* Co6 Ge3 Si3 Zr1 (P-6m2, no. 187): r2SCAN meta-GGA lattice parameter a 4.948 Å, c lattice constant 7.551 Å, density ρ 7.746 g/cc, average nearest-neighbor distance 2.374 Å
* Th-Al compound ThAl2 (P6/mmm, no. 191): r2SCAN meta-GGA wavenumber of the lowest-lying optical phonon at the Brillouin zone centre (negative if imaginary) 147.1 cm^-1
* CuPt-ordered InGaP2 (R3m), -3.6% biaxial strain in the (10-10) plane: GFN1-xTB (tight binding) ΔE vs. the undeformed cell 26.46 meV per atom, mean in-plane stress σ∥ (positive = tensile) -4.980 GPa
* Ag2Au2TeSe (Amm2): SevenNet-0 (machine-learned potential) (remark: without LO-TO splitting) maximum zone-center phonon frequency (no LO-TO splitting) 175 cm^-1
* gold aluminum oxide (AuAlO2) (R-3m, no. 166): r²SCAN+rVV10 calculated minimum direct band gap 2.240 eV
* strontium titanium oxide (SrTiO3) (Amm2, no. 38): DFT-LDA (remark: doubtful) atomic volume 12 Å³ per atom; vs measured: SrTiO3 (Pm-3m): volume = 11.91 Å³/atom (diffraction)
* barium calcium titanium oxide (BaCaTi2O6) (P4/mmm, no. 123), biaxial ε∥ = +1%, (001) plane: rigid-ion Morse (force field) wavenumber of the lowest-lying optical phonon at the Brillouin zone centre (negative if imaginary) 93.42 cm^-1
* zinc-blende GaBi (F-43m), +0.8% uniaxial strain along [001]: DFT (PBEsol) (remark: doubtful: the k-mesh, or the interpolation on it, may be too coarse) density of electronic states g(E) within roughly 0.2 eV on either side of the Fermi level 0.110 states/eV per atom
* Ge1 Si1 V1 Zr1 (Pmm2, no. 25), at 7.5 GPa: DFT (PBEsol) maximum first-shell bond length around germanium 3.037 Å, relative change in volume ΔV/V0 -4.703 %
* B2 Si1 Ta3 (P-3m1, no. 164), +2.4% strain applied along the [0001] axis: PET-OMat-S (machine-learned potential) atomic volume 14 Å³ per atom
* Mg4Ge2SnSiN8 (P1), +1.5% shear strain between [001] and [100]: DFT (PBE) average nearest-neighbor distance 1.904 Å, shortest N–neighbor distance in the first coordination shell 1.771 Å, maximum first-shell bond length around nitrogen 2.174 Å
* indium gallium telluride (In5Ga3Te8) (C2, no. 5): r2SCAN meta-GGA (remark: doubtful) electron band mass 0.17 m_0
* Ag2AuSn (Pmmn): r2SCAN meta-GGA density of electronic states g(E) within roughly 0.2 eV on either side of the Fermi level 0.281 states/eV per atom
* Br1 Cd1 In1 S2 (C2/m, no. 12): DFT (PBE) atomic volume 25 Å³ per atom
* R8 Ge: GFN1-xTB (tight binding) density of electronic states g(E) within roughly 0.2 eV on either side of the Fermi level 0.089 states/eV per atom, Hill-averaged shear modulus GH 34.15 GPa, E_VRH 86.07 GPa, E − E(P63/mmc) 148.7 meV per atom, νH 0.260, empirical Vickers hardness estimate 5.157 GPa; vs measured: Ge (Fd-3m): shear modulus = 54.8 GPa, Poisson's ratio = 0.207 (isotropic average of measured elastic constants), Knoop hardness = 750 kgf/mm², or 7.35 GPa; Ge (diamond, Fd-3m): Young's modulus = 136 GPa (isotropic polycrystal average)
* potassium sodium tantalum oxide (KNaTa2O6) (P4/mmm, no. 123): DFT (PBEsol) (remark: doubtful) electron band mass 0.39 m_0
* Ge3 N8 Si3 (C2, no. 5), +1% strain applied along the [100] axis: PBEsol+D3(BJ) (remark: doubtful) hole conductivity effective mass (directional harmonic mean) 1.408 m_0
* tin zinc selenide (SnZnSe2) (I4/mcm, no. 140): DFT-LDA atomic volume 21 Å³ per atom
* PdCoSi4 (P4/mmm): r2SCAN meta-GGA atomic volume 14 Å³ per atom
* L12 TiZn3 (Pm-3m, no. 221), +2% strain applied along the [110] axis: r2SCAN meta-GGA density of electronic states g(E) within roughly 0.2 eV on either side of the Fermi level 0.670 states/eV per atom, Fermi-surface average of vF 3.884 10⁵ m/s
* Ta-W-Al compound Ta2WAl9 (Fmmm, no. 69): WC density of electronic states g(E) within roughly 0.4 eV on either side of the Fermi level 0.291 states/eV per atom
* Co-Ni compound Co3Ni (P2/m, no. 10), +0.5% strain applied along the [001] axis: MACE-MPA-0 (machine-learned potential) atomic volume 11 Å³ per atom
* HfO2 (P42/nmc), -1% biaxial strain in the (110) plane: DFT (PBEsol) lattice parameter a 3.542 Å, c lattice constant 5.080 Å, density ρ 10.97 g/cc, average nearest-neighbor distance 2.058 Å, shortest Hf–neighbor distance in the first coordination shell 2.058 Å, maximum first-shell bond length around hafnium 2.058 Å; vs measured: unstrained HfO2 (phase not stated): density = 10.2 g/cm³
* 21R-SiC, under biaxial strain of +1.6% in the (10-10) plane, other dimensions fixed: DFT (PBEsol) electron band mass 0.45 m_0; vs measured: unstrained SiC (α, wurtzite, P63mc): electron mass = 0.6 m_e
* Ca2 F6 Mg2 O1 (Pmmn, no. 59), biaxial ε∥ = +2%, (001) plane: DFT (PBEsol) lattice parameter a 7.160 Å, b-axis lattice constant 7.590 Å, c lattice constant 5.127 Å, density ρ 3.084 g/cc, average nearest-neighbor distance 2.092 Å, shortest O–neighbor distance in the first coordination shell 2.017 Å
* indium aluminum oxide (InAlO3) (P63/mmc, no. 194), at 3 GPa: DFT (PBE) (remark: without LO-TO splitting) maximum zone-center phonon frequency (no LO-TO splitting) 756 cm^-1
* Cd1 Sb1 Te3 (C2/m, no. 12): PBE+D3(BJ) density ρ 6.244 g/cc, average nearest-neighbor distance 2.802 Å, lattice parameter a 7.170 Å, b-axis lattice constant 12.46 Å, c lattice constant 7.712 Å, lattice angle β of the conventional cell 107.8 °
* Ge3 N8 Zr3 (R3, no. 146), in the Zr3Si3N8 lattice: HSE06@PBE calculated minimum direct band gap 3.688 eV
* hafnium zirconium chloride (HfZrCl8) (P2, no. 3), at 8 GPa: MACE-MPA-0+D3(BJ) (machine-learned potential) atomic volume 22 Å³ per atom
* Zn2InGa3O8 (R-3m): DFT-LDA (remark: doubtful) hole conductivity effective mass (directional harmonic mean) 1.820 m_0
* Co-Ni-Al compound CoNiAl2 (P4/mmm, no. 123): DFT (PBE) net magnetic moment μ 0.1 Bohr magnetons per atom
* C2 Si5 Sn1 (Cm, no. 8), biaxial ε∥ = +3%, (001) plane: RPBE density of electronic states g(E) within roughly 0.2 eV on either side of the Fermi level 0.072 states/eV per atom, ΔE vs. the undeformed cell 19.34 meV per atom, mean in-plane stress σ∥ (positive = tensile) 5.925 GPa